First-principles data

With r²SCAN, we obtain for vanadium aluminum carbide (space group R3m) (remark: metallic, and in good metals electrons carry most of the heat) a Wiedemann–Franz estimate of κ_e at T = 300 K of 39 W/m-K, a bulk modulus divided by modulus of rigidity of 1.37, a v_l of 8.62 km s⁻¹, a speed of sound (transverse waves) of 5.24 km s⁻¹, a mean sound velocity v_m of 5.79 km s⁻¹, a θ_Debye of 757 K and a κ_min of 2.0 W/m-K. In experiments on V2AlC (P63/mmc), the longitudinal speed of sound is 7.989 km/s (polycrystal, ultrasonic speeds of sound), the transverse speed of sound is 4.913 km/s (polycrystal, ultrasonic speeds of sound) and the Debye temperature is 658 K (polycrystal, calorimetric, low-temperature heat capacity).

Calculations on NbVB2 (space group Amm2) with r²SCAN (remark: metallic, and in good metals electrons carry most of the heat) yield a Wiedemann–Franz estimate of κ_e at T = 300 K of 60 W/m-K, a bulk modulus divided by modulus of rigidity of 1.27, a v_l of 9.17 km s⁻¹, a speed of sound (transverse waves) of 5.68 km s⁻¹, a mean sound velocity v_m of 6.26 km s⁻¹, a θ_Debye of 858 K and a κ_min of 2.4 W/m-K.

With r²SCAN, we obtain for FeCo4 (space group I4/m) (remark: metallic, and in good metals electrons carry most of the heat) a carrier thermal conductivity LσT at 300 K calculated with PBEsol of 220 W/m-K, a bulk modulus divided by modulus of rigidity of 1.84, a v_l of 6.33 km s⁻¹, a speed of sound (transverse waves) of 3.55 km s⁻¹, a mean sound velocity v_m of 3.95 km s⁻¹, a θ_Debye of 527 K and a κ_min of 1.5 W/m-K.

With r²SCAN, we obtain for Pt5Au (space group P4/mmm) (remark: metallic, and in good metals electrons carry most of the heat) a Wiedemann–Franz estimate of κ_e at T = 300 K of 50 W/m-K, a bulk modulus divided by modulus of rigidity of 5.31, a v_l of 3.82 km s⁻¹, a speed of sound (transverse waves) of 1.48 km s⁻¹, a mean sound velocity v_m of 1.68 km s⁻¹, a θ_Debye of 200 K and a κ_min of 0.60 W/m-K.

Calculations on Ti3O (space group Cmmm) with r²SCAN (remark: metallic, and in good metals electrons carry most of the heat) yield a Wiedemann–Franz estimate of κ_e at T = 300 K of 30 W/m-K, a bulk modulus divided by modulus of rigidity of 1.54, a v_l of 7.68 km s⁻¹, a speed of sound (transverse waves) of 4.53 km s⁻¹, a mean sound velocity v_m of 5.02 km s⁻¹, a θ_Debye of 630 K and a κ_min of 1.7 W/m-K.

Calculations on NbVInC (space group P-3m1) with r²SCAN (remark: metallic, and in good metals electrons carry most of the heat) yield a Wiedemann–Franz estimate of κ_e at T = 300 K of 13 W/m-K, a bulk modulus divided by modulus of rigidity of 1.56, a v_l of 6.16 km s⁻¹, a speed of sound (transverse waves) of 3.62 km s⁻¹, a mean sound velocity v_m of 4.01 km s⁻¹, a θ_Debye of 488 K and a κ_min of 1.2 W/m-K.

With r²SCAN, we obtain for Nb4SnB2As (space group P-6m2) (remark: metallic, and in good metals electrons carry most of the heat) a Wiedemann–Franz estimate of κ_e at T = 300 K of 27 W/m-K, a bulk modulus divided by modulus of rigidity of 1.61, a v_l of 6.44 km s⁻¹, a speed of sound (transverse waves) of 3.76 km s⁻¹, a mean sound velocity v_m of 4.17 km s⁻¹, a θ_Debye of 496 K and a κ_min of 1.2 W/m-K.

With r²SCAN, we obtain for Ba3Al2Sn2 (space group Immm) (remark: metallic, and in good metals electrons carry most of the heat) a Wiedemann–Franz estimate of κ_e at T = 300 K of 7.6 W/m-K, a bulk modulus divided by modulus of rigidity of 1.53, a v_l of 3.68 km s⁻¹, a speed of sound (transverse waves) of 2.18 km s⁻¹, a mean sound velocity v_m of 2.41 km s⁻¹, a θ_Debye of 217 K and a κ_min of 0.41 W/m-K.

With r²SCAN, we obtain for Ca2Rh3Si5 (space group C2/c) (remark: metallic, and in good metals electrons carry most of the heat) a Wiedemann–Franz estimate of κ_e at T = 300 K of 6.8 W/m-K, a bulk modulus divided by modulus of rigidity of 2.02, a v_l of 6.48 km s⁻¹, a speed of sound (transverse waves) of 3.53 km s⁻¹, a mean sound velocity v_m of 3.94 km s⁻¹, a θ_Debye of 462 K and a κ_min of 1.2 W/m-K.

Calculations on LaAg3Zn2 (space group P6/mmm) with r²SCAN (remark: metallic, and in good metals electrons carry most of the heat) yield a carrier thermal conductivity LσT at 300 K calculated with PBEsol of 27 W/m-K, a bulk modulus divided by modulus of rigidity of 2.55, a v_l of 3.94 km s⁻¹, a speed of sound (transverse waves) of 2.00 km s⁻¹, a mean sound velocity v_m of 2.24 km s⁻¹, a θ_Debye of 246 K and a κ_min of 0.60 W/m-K.

Calculations on SrCuAuSi2 (space group I-4m2) with r²SCAN (remark: metallic, and in good metals electrons carry most of the heat) yield a Wiedemann–Franz estimate of κ_e at T = 300 K of 54 W/m-K, a bulk modulus divided by modulus of rigidity of 1.77, a v_l of 4.80 km s⁻¹, a speed of sound (transverse waves) of 2.72 km s⁻¹, a mean sound velocity v_m of 3.03 km s⁻¹, a θ_Debye of 340 K and a κ_min of 0.81 W/m-K.

Calculations on Er3Ni6Al2 (space group Im-3m) with r²SCAN (remark: metallic, and in good metals electrons carry most of the heat) yield a Wiedemann–Franz estimate of κ_e at T = 300 K of 13 W/m-K, a bulk modulus divided by modulus of rigidity of 1.89, a v_l of 4.70 km s⁻¹, a speed of sound (transverse waves) of 2.62 km s⁻¹, a mean sound velocity v_m of 2.92 km s⁻¹, a θ_Debye of 348 K and a κ_min of 0.89 W/m-K.

Calculations on Nb3N2 (space group R-3c) with r²SCAN (remark: metallic, and in good metals electrons carry most of the heat) yield a Wiedemann–Franz estimate of κ_e at T = 300 K of 16 W/m-K, a bulk modulus divided by modulus of rigidity of 2.22, a v_l of 7.49 km s⁻¹, a speed of sound (transverse waves) of 3.98 km s⁻¹, a mean sound velocity v_m of 4.44 km s⁻¹, a θ_Debye of 571 K and a κ_min of 1.6 W/m-K.

Calculations on SrPdGe3 (space group I4mm) with r²SCAN (remark: metallic, and in good metals electrons carry most of the heat) yield a Wiedemann–Franz estimate of κ_e at T = 300 K of 35 W/m-K, a bulk modulus divided by modulus of rigidity of 2.60, a v_l of 4.27 km s⁻¹, a speed of sound (transverse waves) of 2.16 km s⁻¹, a mean sound velocity v_m of 2.42 km s⁻¹, a θ_Debye of 262 K and a κ_min of 0.63 W/m-K. When SrPdGe3 (I4mm) is measured, the Debye temperature is 268 K (polycrystal, calorimetric, low-temperature heat capacity).

With r²SCAN, we obtain for ZrAlSb2 (space group Amm2) (remark: metallic, and in good metals electrons carry most of the heat) a Wiedemann–Franz estimate of κ_e at T = 300 K of 35 W/m-K, a bulk modulus divided by modulus of rigidity of 1.63, a v_l of 4.77 km s⁻¹, a speed of sound (transverse waves) of 2.77 km s⁻¹, a mean sound velocity v_m of 3.08 km s⁻¹, a θ_Debye of 322 K and a κ_min of 0.71 W/m-K.

With r²SCAN, we obtain for Y3Si5 (space group Fdd2) (remark: metallic, and in good metals electrons carry most of the heat) a Wiedemann–Franz estimate of κ_e at T = 300 K of 9.6 W/m-K, a bulk modulus divided by modulus of rigidity of 1.43, a v_l of 6.34 km s⁻¹, a speed of sound (transverse waves) of 3.81 km s⁻¹, a mean sound velocity v_m of 4.22 km s⁻¹, a θ_Debye of 461 K and a κ_min of 1.0 W/m-K.

With r²SCAN, we obtain for ScMg2Ni (space group I4/mmm) (remark: metallic, and in good metals electrons carry most of the heat) a Wiedemann–Franz estimate of κ_e at T = 300 K of 41 W/m-K, a bulk modulus divided by modulus of rigidity of 2.18, a v_l of 5.28 km s⁻¹, a speed of sound (transverse waves) of 2.82 km s⁻¹, a mean sound velocity v_m of 3.15 km s⁻¹, a θ_Debye of 353 K and a κ_min of 0.86 W/m-K.

Calculations on Hf5MnZn4 (space group P4/mmm) with r²SCAN (remark: metallic, and in good metals electrons carry most of the heat) yield a Wiedemann–Franz estimate of κ_e at T = 300 K of 23 W/m-K, a bulk modulus divided by modulus of rigidity of 2.09, a v_l of 4.33 km s⁻¹, a speed of sound (transverse waves) of 2.34 km s⁻¹, a mean sound velocity v_m of 2.62 km s⁻¹, a θ_Debye of 301 K and a κ_min of 0.75 W/m-K.

Calculations on D022 titanium trialuminide with r²SCAN (remark: metallic, and in good metals electrons carry most of the heat) yield a Wiedemann–Franz estimate of κ_e at T = 300 K of 77 W/m-K, a bulk modulus divided by modulus of rigidity of 1.19, a v_l of 8.48 km s⁻¹, a speed of sound (transverse waves) of 5.34 km s⁻¹, a mean sound velocity v_m of 5.88 km s⁻¹, a θ_Debye of 700 K and a κ_min of 1.7 W/m-K. In experiments on TiAl3 (I4/mmm), the Debye temperature is 681 K (single crystal, 295 K, from elastic constants, ultrasonic velocities).

Calculations on CaYCu2Ga4 (space group Amm2) with r²SCAN (remark: metallic, and in good metals electrons carry most of the heat) yield a Wiedemann–Franz estimate of κ_e at T = 300 K of 31 W/m-K, a bulk modulus divided by modulus of rigidity of 1.62, a v_l of 4.86 km s⁻¹, a speed of sound (transverse waves) of 2.83 km s⁻¹, a mean sound velocity v_m of 3.14 km s⁻¹, a θ_Debye of 358 K and a κ_min of 0.86 W/m-K.

Calculations on W2Si (space group I4/mcm) with r²SCAN (remark: metallic, and in good metals electrons carry most of the heat) yield a Wiedemann–Franz estimate of κ_e at T = 300 K of 32 W/m-K, a bulk modulus divided by modulus of rigidity of 2.04, a v_l of 5.70 km s⁻¹, a speed of sound (transverse waves) of 3.11 km s⁻¹, a mean sound velocity v_m of 3.47 km s⁻¹, a θ_Debye of 424 K and a κ_min of 1.1 W/m-K.

With r²SCAN, we obtain for CaRuRhP2 (space group I-4m2) (remark: metallic, and in good metals electrons carry most of the heat) a Wiedemann–Franz estimate of κ_e at T = 300 K of 24 W/m-K, a bulk modulus divided by modulus of rigidity of 1.45, a v_l of 6.09 km s⁻¹, a speed of sound (transverse waves) of 3.65 km s⁻¹, a mean sound velocity v_m of 4.04 km s⁻¹, a θ_Debye of 480 K and a κ_min of 1.2 W/m-K.

Calculations on NiRh2Zn4 (space group I4/mmm) with r²SCAN (remark: metallic, and in good metals electrons carry most of the heat) yield a Wiedemann–Franz estimate of κ_e at T = 300 K of 110 W/m-K, a bulk modulus divided by modulus of rigidity of 2.15, a v_l of 5.34 km s⁻¹, a speed of sound (transverse waves) of 2.86 km s⁻¹, a mean sound velocity v_m of 3.20 km s⁻¹, a θ_Debye of 394 K and a κ_min of 1.1 W/m-K.

With r²SCAN, we obtain for SrHgSn (space group P63mc) (remark: metallic, and in good metals electrons carry most of the heat) an electronic thermal conductivity at 300 K from the Wiedemann–Franz law (PBEsol+SOC) of 10 W/m-K, a bulk modulus divided by modulus of rigidity of 1.61, a v_l of 2.96 km s⁻¹, a speed of sound (transverse waves) of 1.73 km s⁻¹, a mean sound velocity v_m of 1.92 km s⁻¹, a θ_Debye of 185 K and a κ_min of 0.38 W/m-K.